Calculated properties

With the Hubbard-I limit (on PBEsol, with multiplets scaled to measurement), we obtain for Eu2O2(SO4) [No. 121] a charge-transfer energy from the filled bands to the 4f shell of 3.2 eV and a valence of the lanthanide in the Hubbard-I limit of 3.
With the Hubbard-I limit (on PBEsol, with multiplets scaled to measurement), we obtain for Li2EuBO4 [I-42m] a charge-transfer energy from the filled bands to the 4f shell of 2.8 eV and a valence of the lanthanide in the Hubbard-I limit of 3.
With the Hubbard-I limit (on PBEsol, with multiplets scaled to measurement), we obtain for NaEuS2 [No. 166] a charge-transfer energy from the filled bands to the 4f shell of 1.53 eV and a valence of the lanthanide in the Hubbard-I limit of 3.
With the Hubbard-I limit (on PBEsol, with multiplets scaled to measurement), we obtain for Yb2Si2O7 [No. 12] a charge-transfer energy from the filled bands to the 4f shell of 4.3 eV and a valence of the lanthanide in the Hubbard-I limit of 3.
Calculations on Eu2ZnO2Cl4 [P-4m2] with the Hubbard-I limit (on PBEsol, with multiplets scaled to measurement) yield a charge-transfer energy from the filled bands to the 4f shell of 3.02 eV and a valence of the lanthanide in the Hubbard-I limit of 3.
With the Hubbard-I limit (on PBEsol, with multiplets scaled to measurement), we obtain for EuTaO4 [No. 15] a charge-transfer energy from the filled bands to the 4f shell of 3.48 eV and a valence of the lanthanide in the Hubbard-I limit of 3.
With the Hubbard-I limit (on PBEsol, with multiplets scaled to measurement), we obtain for YbSbO4 [P2/c] a charge-transfer energy from the filled bands to the 4f shell of 4.2 eV and a valence of the lanthanide in the Hubbard-I limit of 3.
With the Hubbard-I limit (on PBEsol, with multiplets scaled to measurement), we obtain for EuSbO4 [No. 14] a charge-transfer energy from the filled bands to the 4f shell of 3.26 eV and a valence of the lanthanide in the Hubbard-I limit of 3.
Calculations on YbBi2O4Cl [No. 123] with the Hubbard-I limit (on PBEsol, with multiplets scaled to measurement) yield a charge-transfer energy from the filled bands to the 4f shell of 3.7 eV and a valence of the lanthanide in the Hubbard-I limit of 3.
Calculations on EuZnIO6 [No. 149] with the Hubbard-I limit (on PBEsol, with multiplets scaled to measurement) yield a charge-transfer energy from the filled bands to the 4f shell of 2.65 eV and a valence of the lanthanide in the Hubbard-I limit of 3.
With the Hubbard-I limit (on PBEsol, with multiplets scaled to measurement), we obtain for YbOCl [P4/nmm] a charge-transfer energy from the filled bands to the 4f shell of 3.7 eV and a valence of the lanthanide in the Hubbard-I limit of 3.
With the Hubbard-I limit (on PBEsol, with multiplets scaled to measurement), we obtain for A-type Eu2O3 a charge-transfer energy from the filled bands to the 4f shell of 3.3 eV and a valence of the lanthanide in the Hubbard-I limit of 3.
Calculations on Eu2Hf2O7 [No. 115] with the Hubbard-I limit (on PBEsol, with multiplets scaled to measurement) yield a charge-transfer energy from the filled bands to the 4f shell of 3.3 eV and a valence of the lanthanide in the Hubbard-I limit of 3.
With the Hubbard-I limit (on PBEsol, with multiplets scaled to measurement), we obtain for EuTiSbO6 [No. 149] a charge-transfer energy from the filled bands to the 4f shell of 3.27 eV and a valence of the lanthanide in the Hubbard-I limit of 3.
With the Hubbard-I limit (on PBEsol, with multiplets scaled to measurement), we obtain for EuVO4 [I41/amd] a charge-transfer energy from the filled bands to the 4f shell of 3.6 eV and a valence of the lanthanide in the Hubbard-I limit of 3.
Calculations on EuOCl [No. 129] with the Hubbard-I limit (on PBEsol, with multiplets scaled to measurement) yield a charge-transfer energy from the filled bands to the 4f shell of 3.0 eV and a valence of the lanthanide in the Hubbard-I limit of 3.
With the Hubbard-I limit (on PBEsol, with multiplets scaled to measurement), we obtain for Eu(OH)2Br [P21/m] a charge-transfer energy from the filled bands to the 4f shell of 2.95 eV and a valence of the lanthanide in the Hubbard-I limit of 3.
Calculations on Ba2YbSbO6 [No. 225] with the Hubbard-I limit (on PBEsol, with multiplets scaled to measurement) yield a charge-transfer energy from the filled bands to the 4f shell of 3.9 eV and a valence of the lanthanide in the Hubbard-I limit of 3.
Calculations on CaEuAlO4 [No. 107] with the Hubbard-I limit (on PBEsol, with multiplets scaled to measurement) yield a charge-transfer energy from the filled bands to the 4f shell of 2.8 eV and a valence of the lanthanide in the Hubbard-I limit of 3.
Calculations on EuAsO4 [I41/a] with the Hubbard-I limit (on PBEsol, with multiplets scaled to measurement) yield a charge-transfer energy from the filled bands to the 4f shell of 3.4 eV and a valence of the lanthanide in the Hubbard-I limit of 3.
Calculations on double perovskite Ba2EuBiO6 [No. 12] with the Hubbard-I limit (on PBEsol, with multiplets scaled to measurement) yield a charge-transfer energy from the filled bands to the 4f shell of 3.3 eV and a valence of the lanthanide in the Hubbard-I limit of 3.
Calculations on EuMoO4Cl [P-1] with the Hubbard-I limit (on PBEsol, with multiplets scaled to measurement) yield a charge-transfer energy from the filled bands to the 4f shell of 3.0 eV and a valence of the lanthanide in the Hubbard-I limit of 3.
Calculations on Li3EuMoN4 [No. 215] with the Hubbard-I limit (on PBEsol, with multiplets scaled to measurement) yield a charge-transfer energy from the filled bands to the 4f shell of 1.3 eV and a valence of the lanthanide in the Hubbard-I limit of 3.